According to HSEsol, Al2Ga2Te2SeS (P3m1) has a calculated band gap of 1.35 eV.
According to HSE06@PBE, the CuPt-type InGaP2 (11-20) surface (slab thickness = 6.1 Å) has a calculated band gap of 1.21 eV. In experiments on bulk InGaP2 (CuPt-ordered, R3m), the band gap is 1.8 eV (298 K, spontaneously ordered sample, approximate value).
At the PBE+D3(BJ) level, RbF (Fm-3m) shows a calculated band gap of 5.65 eV. Measurements on it find a band gap of 10.4 eV.
At the SCAN level, MgGeO2 (Pnma) shows a calculated band gap of 1.38 eV.
At the HSE06@PBE level, an atomically thin sheet of InTe (R3m) (layer count 2) shows a calculated band gap of 1.47 eV. As measured, InTe (P63/mmc) has a band gap of 1.8 eV (film, 2 layers, scanning tunnelling spectroscopy).
According to HSE06@PBE, the rutile GeO2 (100) surface (slab thickness = 8.9 Å) has a calculated band gap of 3.94 eV. As measured, bulk GeO2 (rutile, P42/mnm) has a band gap of 4.68 eV (10 K, optical absorption).
According to GGA-PBEsol, the Ga2AsBi (11-20) surface (R3m) (slab thickness = 8.5 Å) has a calculated band gap of 0.55 eV.
According to revPBE, NbIrGe (Pnma) has a calculated band gap of 0.00 eV.
At the PBE0@PBE level, InGaAsP (P3m1) shows a calculated band gap of 1.36 eV.
At the HSE06@PBE level, a sheet of HfO2 (P-3m1) (3 layers) shows a calculated band gap of 6.44 eV. Measurements on bulk HfO2 (amorphous) find a band gap of 5.7 eV (electron energy loss spectroscopy).
At the r²SCAN level, the CoNiAl2 (110) surface (P4/mmm) (slab thickness = 7.9 Å) shows a calculated band gap of 0.00 eV.
According to MS2, the GaAl4P5 (100) surface (I-4) (slab thickness = 4.3 Å) has a calculated band gap of 0.89 eV.
According to GGA-PBEsol, Zn2SnGeP4 (I-4) has a calculated band gap of 1.02 eV.
At the HSE06@PBE level, the tetragonal GeS2 (110) surface (I-42d) (slab thickness = 11.8 Å) shows a calculated band gap of 3.16 eV. When bulk GeS2 (amorphous) is measured, the optical gap is 3.15 eV.
According to WC, an atomically thin sheet of 1T-TaS2 (P-3m1) (layer count 4) has a calculated band gap of 0.00 eV.
At the HSE level, the Cr2SbTe (11-20) surface (P-6m2) (slab thickness = 4.0 Å) shows a calculated band gap of 0.00 eV.
According to r²SCAN, Co3Ir6Ag2Cu (Pm) has a calculated band gap of 0.00 eV.
At the LDA level, the Al2CS (11-20) surface (R3m) (slab thickness = 5.2 Å) shows a calculated band gap of 0.00 eV.
According to GGA-PBEsol, the NaYbS2 (11-20) surface (R-3m) (slab thickness = 7.7 Å) (remark: 4f levels left out) has a calculated band gap of 2.52 eV. In experiments on bulk NaYbS2 (R-3m), the optical gap is 2.7 eV (roughly, at an unstated temperature, by optical absorption).
According to LDA (VWN), h-TiAl2 has a calculated band gap of 0.00 eV.
At the PW91 level, the AgAl3 (010) surface (C2/m) (slab thickness = 4.4 Å) shows a calculated band gap of 0.00 eV.
According to HSE06+D3(BJ)-ATM, In4Ga4Sb3AsBi4 (R3m) has a calculated band gap of 0.00 eV.
At the HSE06@PBE level, a (110) slab of KCl (ca. 9 Å thick, outermost potassium exchanged for sodium) shows a calculated band gap of 5.44 eV.
According to RPBE, parkerite-type Pd3Bi2Se2 has a calculated band gap of 0.00 eV. As measured, it has a band gap of 0 eV (a metal, no gap).